formula; space group; lab value; method; volume [Å³ per atom]
ordered AlP0.8As0.2; No. 119; -; GFN1-xTB (tight binding); 21.5
Mg3Y4Al; No. 123; -; PBEsol; 25.5
LaNbO4; No. 141; LaNbO4 (C2/c): volume = 13.85 Å³/atom (diffraction); r²SCAN; 16.5
CoAl7; No. 10; -; SCAN; 14.7
Ag2CdSiSe4; No. 121; -; PET-OMAD-S (machine-learned potential); 25.0
CuAuIn4; No. 123; -; PBEsol; 21.8
Na2TaBiO6; No. 225; -; MS1; 13.2
ZrTa; No. 129; -; r²SCAN+D3(BJ)-ATM; 20.3
ordered Ge2.5Si1.5C; No. 160; -; HSE06; 17.4
SrAu4ZnIn; No. 119; -; SevenNet-l3i5 (machine-learned potential); 21.0
TiMoCN; No. 99; -; MACE-MPA-0 (machine-learned potential); 10.2
RhAl3; No. 63; -; PET-OMAD-S (machine-learned potential); 14.4